1. Pt3Fe [Cmmm], +3% biaxial strain in the (001) plane: MEAM (force field) volume 14.7 Å³ per atom [experimental value: unstrained Pt3Fe (Pm-3m): volume = 14.42 Å³/atom (diffraction)]
2. Pt5Al3 [Pbam], (001)-plane biaxial strain: -2.4%: MEAM (force field) volume 14.0 Å³ per atom
3. Pb2HfSnO6 [Pmm2]: vdW-DF-cx volume 14.2 Å³ per atom
4. MoVN2 [Pmm2]: SevenNet-l3i5 (machine-learned potential) volume 9.5 Å³ per atom